AlTaO4 (Cmc21) (+1.5% uniaxial strain along [001]) was studied in PET-OMat-S (machine-learned potential), where its atomic volume equals 12.3 A^3/atom. As measured, unstrained AlTaO4 (C2/m) has a volume of 11.73 Å³/atom (diffraction). Within LDA, Ge2Si4C (Cm) (-1% biaxial strain in the (010) plane) is found to have an atomic volume of 16.8 A^3/atom. Pt₂NiAg₂Cu₇ (Pmmm) (-3.6% biaxial strain in the (001) plane) was studied in PBEsol, where its atomic volume equals 12.5 A^3/atom. Pb₃F₅I (Cmc2₁) (at 4.5 GPa) was studied in LDA, where its atomic volume equals 17.3 A^3/atom. Within PBE, tetragonal Ba-122 (I4/mmm) (-1.5% biaxial strain in the (001) plane) (remark: doubtful) is found to have an atomic volume of 19.6 A^3/atom. When unstrained BaFe2As2 (I4/mmm) is measured, the volume is 20.43 Å³/atom (293 K, diffraction). Within PET-OMat-S (machine-learned potential), K₂LiInCl₆ (P4/mmm) is found to have an atomic volume of 28.3 A^3/atom. delta-niobium mononitride was studied in PBEsol, where its atomic volume equals 10.5 A^3/atom. Measurements on it find a volume of 10.50 Å³/atom (diffraction). Pb4SnSe5 (I4/mmm) (-2% biaxial strain in the (001) plane) was studied in RPBE, where its atomic volume equals 30.3 A^3/atom. Cs₂LiSbI₆ (Fm3̄m) (at 3 GPa) was studied in PET-OMAD-S (machine-learned potential), where its atomic volume equals 35.7 A^3/atom. scandium aluminate (ScAlO₃) (Cm) was studied in PBEsol, where its atomic volume equals 11.1 A^3/atom. Experimentally, ScAlO3 (Pnma) has a volume of 9.30 Å³/atom (283 K, diffraction). Within PBEsol, CoAgSi₂ (Pmc2₁) is found to have an atomic volume of 13.7 A^3/atom. Within PET-OMat-S (machine-learned potential), Al₃AsSb₂ (P3m1) is found to have an atomic volume of 27.9 A^3/atom. Bi₂AlRuO₆ (R3) was studied in SevenNet-0 (machine-learned potential), where its atomic volume equals 12.2 A^3/atom. Rb2LiOs2O6 (R-3) was studied in SevenNet-l3i5 (machine-learned potential), where its atomic volume equals 15.2 A^3/atom. SnSi₄CGe₄ (R3m) was studied in PET-OMAD-S (machine-learned potential), where its atomic volume equals 20.1 A^3/atom. Within PET-MAD-S 1.6 (machine-learned potential), Li₂Ca₄HgCd (R3̄m) is found to have an atomic volume of 28.0 A^3/atom. Ge₂SeTe (P4/mmm) (at 2 GPa) was studied in LAK, where its atomic volume equals 25.3 A^3/atom. LiBSe₂ (Cm) (at 15 GPa) was studied in AM05, where its atomic volume equals 14.5 A^3/atom. Ti2SnMoS8 (C2/m) was studied in GFN1-xTB (tight binding), where its atomic volume equals 18.8 A^3/atom. Cd4S3Te (P3m1) was studied in Stillinger-Weber (force field), where its atomic volume equals 26.9 A^3/atom. Within PET-OMAD-S+D3(BJ) (machine-learned potential), Hf₂TiS₃Se₃ (P3m1) (-1.2% biaxial strain in the (0001) plane) is found to have an atomic volume of 19.9 A^3/atom. Sc2Au2O3Se3 (C2) (-1% uniaxial strain along [100]) was studied in PET-OMAD-S+D3(BJ) (machine-learned potential), where its atomic volume equals 16.7 A^3/atom. Within MACE-MPA-0 (machine-learned potential), Ni₅S₈ (C2/m) (+2% biaxial strain in the (001) plane) is found to have an atomic volume of 16.2 A^3/atom. Within PBEsol, Ni₃Al₄ (C2/m) (+2% uniaxial strain along [010]) is found to have an atomic volume of 14.1 A^3/atom. Ag3In4Sn (Pm) (-1% uniaxial strain along [001]) was studied in MACE-MPA-0 (machine-learned potential), where its atomic volume equals 23.6 A^3/atom. Co₄Ni₃Cu (Pmmm) (+1.5% uniaxial strain along [010]) was studied in EAM (force field), where its atomic volume equals 11.2 A^3/atom. Within PBE, Hf₂ZrMoN₄ (P4mm) is found to have an atomic volume of 11.5 A^3/atom. Within PBE+U, sodium barium orthovanadate (NaBaVO₄) (P3m1) is found to have an atomic volume of 16.0 A^3/atom. Within PBE, GeSb₂Se₂Te₂ (I4̄m2) is found to have an atomic volume of 30.0 A^3/atom. Within PBE, Sc₁₁Mn₃Os (Fm3̄m) is found to have an atomic volume of 20.5 A^3/atom. Within PBE, wurtzite ZnO (P63mc) is found to have an atomic volume of 12.4 A^3/atom. As measured, it has a volume of 11.90 Å³/atom (298 K, diffraction). TiTaO₄ (Cmmm) (at 5 GPa) was studied in SevenNet-l3i5 (machine-learned potential), where its atomic volume equals 11.2 A^3/atom.